{"compound": "Pt3S2Te2Se2", "system": "atomically thin sheet, under an in-plane biaxial strain of +1%", "method": "r2SCAN meta-GGA", "theoretical bandgap [eV]": 1.05}
{"compound": "MoLiPO", "space_group": "No. 51", "system": "biaxially strained by +2.4% in the (100) plane", "method": "PBEsol+DMFT", "largest lasting magnetic moment of any d shell in the paramagnetic regime [μB]": 0.713, "maximum instantaneous local moment of a d shell [μB]": 1.866, "mass enhancement m*/m": 1.684}
{"compound": "Kr", "space_group": "No. 225", "system": "8 GPa", "method": "rVV10", "mean atomic volume [Å^3/atom]": 28.4}
{"compound": "BiHfZr2N4", "space_group": "P2/m", "method": "vdW-DF3-opt1", "mean atomic volume [Å^3/atom]": 13.0}
{"compound": "Gd-Au-In compound Gd2Au2In", "space_group": "No. 127", "method": "MACE-MPA-0 (machine-learned potential)", "G_VRH [GPa]": 31.24, "VRH Young's modulus [GPa]": 82.81, "elastic stiffness constant C11 [GPa]": 111.0, "elastic stiffness constant C12 [GPa]": 65.87, "elastic stiffness constant C13 [GPa]": 62.73, "elastic stiffness constant C33 [GPa]": 106.8}
{"compound": "wurtzite ZnSe", "space_group": "No. 186", "system": "uniaxial strain ∥ [11-20]: +3%, transverse dimensions constant", "expt.": "unstrained ZnSe (P63mc): band gap 2.87 eV (single crystal, 15 K, optical transmission)", "method": "r2SCANh", "theoretical minimum direct energy gap [eV]": 2.285}
{"compound": "Nb-Co-Cu compound Nb2CoCu", "space_group": "No. 139", "method": "r2SCAN+rVV10", "mean atomic volume [Å^3/atom]": 14.3}
{"compound": "Ca5S4Se", "space_group": "No. 12", "method": "GW (G₀W₀@r2SCAN)", "theoretical minimum direct energy gap [eV]": 4.717}
{"compound": "calcium titanium tin oxide (Ca2TiSnO6)", "space_group": "No. 225", "method": "mBJ", "theoretical bandgap [eV]": 4.16}
{"compound": "cobalt palladium antimonide (CoPd2Sb8)", "space_group": "No. 2", "method": "SevenNet-0 (machine-learned potential)", "remark": "doubtful: it relaxed to a cell whose proportions differ from the given one's by over 8%", "lowest Γ-point phonon frequency excluding acoustic modes (imaginary reported as negative) [cm-1]": 36.90}
{"compound": "M-type TaLuO4", "space_group": "No. 15", "expt.": "TaLuO4 (P2/c): volume 11.92 Å³/atom (diffraction)", "method": "HSE06 hybrid DFT", "mean atomic volume [Å^3/atom]": 12.0}
{"compound": "Zr-Ta-Cr compound Zr2Ta3Cr", "space_group": "No. 166", "system": "-1.2% [1-100] uniaxial strain", "method": "r2SCAN meta-GGA", "a [Å]": 5.621, "cell length c [Å]": 12.29, "density [g/cm3]": 11.42, "average nearest-neighbor distance [Å]": 2.751, "minimum distance from Ta to its nearest neighbors [Å]": 2.614, "longest Ta–X distance (X = first-shell neighbor) [Å]": 3.236}